PET-OMat-S (machine-learned potential) predicts that Pd2CoFe in I4/mmm, no. 139 has an average volume per atom of 13.5 Å³ per atom.

GGA-PBEsol gives Zn2BaSb2 in Pnma, no. 62 an average volume per atom of 26.8 Å³ per atom.

r2SCAN+rVV10 gives ordered Hf1.5Zr0.5Au2In in Amm2, no. 38 an average volume per atom of 19.8 Å³ per atom.

HSE06 gives VYO3 in Pnma, no. 62 an average volume per atom of 11.2 Å³ per atom. When it is measured, the volume is 11.14 Å³/atom (diffraction).

PET-OMat-S (machine-learned potential) gives Au4Pd2Sr in I4/mmm, no. 139 an average volume per atom of 19.7 Å³ per atom.

GGA-PBEsol predicts that AlIn2Sb3 in Cmc2_1, no. 36 has an average volume per atom of 25.6 Å³ per atom.

PET-OMat-S (machine-learned potential) gives NiCo3Ti2Si3Ge in P1, no. 1 an average volume per atom of 13.2 Å³ per atom.

GGA-PBEsol gives BiMgBaF in P4/nmm, no. 129 an average volume per atom of 26.1 Å³ per atom.

PET-MAD-S 1.6 (machine-learned potential) gives KC2N2I in C2/m, no. 12 an average volume per atom of 25.4 Å³ per atom.

GGA-PBEsol gives AlInNSb in P3m1, no. 156 an average volume per atom of 21.4 Å³ per atom.

GGA-PBEsol predicts that arsenopyrite-type RhP2 in P2_1/c, no. 14 has an average volume per atom of 14.9 Å³ per atom.

BEEF-vdW predicts that TaVCu in Cmmm has an average volume per atom of 14.8 Å³ per atom.